DFT results

Ga2Al4As3Sb3 (Cm, monoclinic); DFT (PBEsol); a-axis length 18.14 Å; unit-cell parameter b 4.187 Å; c 8.385 Å; D_calc 4.489 g cm⁻³; mean nearest-neighbor separation 2.507 Å; cell angle beta (conventional cell) 103.3 °
NbWMo2S8 (P3m1); PBE+D3(BJ); a-axis length 3.187 Å; c 24.01 Å; D_calc 5.702 g cm⁻³; mean nearest-neighbor separation 2.417 Å; min. Nb–1NN distance 2.441 Å; d_max from Nb to its first coordination shell 2.442 Å
tetragonal tungstic oxide (P4/nmm, tetragonal), biaxially strained by +0.75% in the (001) plane; DFT (PBEsol); a-axis length 5.378 Å; c 3.891 Å; D_calc 6.843 g cm⁻³; mean nearest-neighbor separation 1.846 Å; min. O–1NN distance 1.779 Å; d_max from O to its first coordination shell 1.912 Å [observed: unstrained WO3 (P21/c): density 7.16 g/cm³ (crystalline, approximate); unstrained WO3 (P4/nmm): a = 5.303, c = 3.935 Å (diffraction)]
TaWSe4 (P-6m2, hexagonal), uniaxial strain ∥ [11-20]: +0.75%; PBE+D3(BJ); a-axis length 3.362 Å; c 12.51 Å; D_calc 9.190 g cm⁻³; mean nearest-neighbor separation 2.562 Å; min. Ta–1NN distance 2.579 Å; d_max from Ta to its first coordination shell 2.584 Å [observed: unstrained W0.50Ta0.50Se2 (alloy, CdCl2 type, R-3m): density 8.999 g/cm³ (powder, X-ray density)]
SnSi3C2Ge2 (Cm, monoclinic); DFT (PBE); a-axis length 12.01 Å; unit-cell parameter b 3.624 Å; c 6.362 Å; D_calc 4.519 g cm⁻³; mean nearest-neighbor separation 2.087 Å; cell angle beta (conventional cell) 98.83 °
NaBiO2 (R-3m, rhombohedral), biaxially strained by +1.5% in the (10-10) plane; DFT (PBE); a-axis length 3.534 Å; c 17.46 Å; D_calc 6.884 g cm⁻³; mean nearest-neighbor separation 2.463 Å; min. Bi–1NN distance 2.436 Å; d_max from Bi to its first coordination shell 2.452 Å
CaIrS2O (Cmcm), at 2.5 GPa; r2SCAN meta-GGA; a-axis length 3.589 Å; unit-cell parameter b 11.12 Å; c 7.964 Å; D_calc 6.529 g cm⁻³; mean nearest-neighbor separation 2.257 Å; min. Ir–1NN distance 2.166 Å
YSc3InN5 (Cm); DFT (PBEsol); a-axis length 10.78 Å; unit-cell parameter b 3.255 Å; c 7.929 Å; D_calc 5.605 g cm⁻³; mean nearest-neighbor separation 2.244 Å; cell angle beta (conventional cell) 119.5 °
ZrMoN2 (R-3m, rhombohedral); r2SCAN meta-GGA; a-axis length 3.198 Å; c 14.98 Å; D_calc 8.081 g cm⁻³; mean nearest-neighbor separation 2.228 Å; min. N–1NN distance 2.228 Å; d_max from N to its first coordination shell 2.230 Å
HfZrTi2S8 (Pm, monoclinic); DFT (PBEsol); a-axis length 6.396 Å; unit-cell parameter b 3.650 Å; c 9.846 Å; D_calc 4.727 g cm⁻³; mean nearest-neighbor separation 2.465 Å; cell angle beta (conventional cell) 108.1 °
InGa6AlN8 (P-42m), +2.4% biaxial strain in the (001) plane; DFT (PBE); a-axis length 4.703 Å; c 8.926 Å; D_calc 5.653 g cm⁻³; mean nearest-neighbor separation 1.977 Å; min. N–1NN distance 1.922 Å; d_max from N to its first coordination shell 2.150 Å
TlAuSe (P4/mmm), at 15 GPa; DFT (PBEsol); a-axis length 3.508 Å; c 5.481 Å; D_calc 11.83 g cm⁻³; mean nearest-neighbor separation 2.567 Å; Au-site bond length averaged over the 4 nearest neighbours 2.481 Å
CdSnO2 (P2_1/m, monoclinic), pressure: 8 GPa; r2SCAN meta-GGA; a-axis length 4.959 Å; unit-cell parameter b 3.328 Å; c 7.573 Å; D_calc 7.077 g cm⁻³; mean nearest-neighbor separation 2.085 Å; min. O–1NN distance 2.014 Å
AuAg2Sn3 (Fmm2, orthorhombic), uniaxial strain ∥ [100]: -3%; DFT (PBEsol); a-axis length 5.378 Å; unit-cell parameter b 9.693 Å; D_calc 10.14 g cm⁻³; mean nearest-neighbor separation 2.819 Å; min. Au–1NN distance 2.869 Å; d_max from Au to its first coordination shell 2.927 Å
ordered Sc0.5Al0.5N (P3m1, trigonal); DFT (PBE); a-axis length 3.344 Å; c 5.186 Å; D_calc 3.305 g cm⁻³; mean nearest-neighbor separation 1.955 Å; minimum distance from Al to any other atom 1.897 Å
T′-lanthanum cuprate, pressure: 2 GPa; DFT (PBE); a-axis length 4.003 Å; c 12.59 Å; D_calc 6.670 g cm⁻³; mean nearest-neighbor separation 2.214 Å; Cu-site bond length averaged over the 4 nearest neighbours 2.002 Å [observed: La2CuO4 (Cmce) at ambient pressure: density 7.03 g/cm³ (single crystal, annealed in N2); La2CuO4 (tetragonal, I4/mmm) at ambient pressure: a = 3.81, c = 13.18 Å]
Ti3SiO8 (C2/m, monoclinic); DFT (PBE); a-axis length 9.038 Å; unit-cell parameter b 5.826 Å; c 4.553 Å; D_calc 4.151 g cm⁻³; mean nearest-neighbor separation 1.866 Å; cell angle beta (conventional cell) 90.15 °
La2CrC4 (Ibam, orthorhombic); DFT (PBE); a-axis length 7.823 Å; unit-cell parameter b 10.46 Å; c 5.269 Å
SnGe4S2Se3 (R3m, rhombohedral); DFT-LDA; a-axis length 3.882 Å; c 48.71 Å; D_calc 5.565 g cm⁻³; mean nearest-neighbor separation 2.655 Å; min. Sn–1NN distance 2.715 Å; d_max from Sn to its first coordination shell 2.715 Å
TiW (Cmmm, orthorhombic), biaxially strained by -1% in the (001) plane; DFT (PBEsol); a-axis length 3.107 Å; unit-cell parameter b 4.463 Å; c 4.476 Å; D_calc 12.40 g cm⁻³; mean nearest-neighbor separation 2.719 Å; min. W–1NN distance 2.719 Å
SrEu2In4Sn (Cmcm, orthorhombic); PBE+U; a-axis length 5.074 Å; unit-cell parameter b 11.92 Å; c 16.53 Å
Ag5CuSn2 (Pm, monoclinic), uniaxial strain ∥ [001]: -1.5%; DFT-LDA; a-axis length 5.031 Å; unit-cell parameter b 4.644 Å; c 5.778 Å; D_calc 10.34 g cm⁻³; mean nearest-neighbor separation 2.817 Å; min. Cu–1NN distance 2.810 Å
HfAuGa (P-6m2, hexagonal), biaxially strained by +4.5% in the (0001) plane; DFT (PBE); a-axis length 4.682 Å; c 6.100 Å; D_calc 12.77 g cm⁻³; mean nearest-neighbor separation 2.820 Å; min. Ga–1NN distance 2.705 Å; d_max from Ga to its first coordination shell 2.705 Å
LiBiZr2Se6 (Pmm2, orthorhombic), pressure: 1 GPa; DFT (PBEsol); a-axis length 5.112 Å; unit-cell parameter b 10.28 Å; c 5.282 Å; D_calc 5.217 g cm⁻³; mean nearest-neighbor separation 2.574 Å; min. Bi–1NN distance 2.784 Å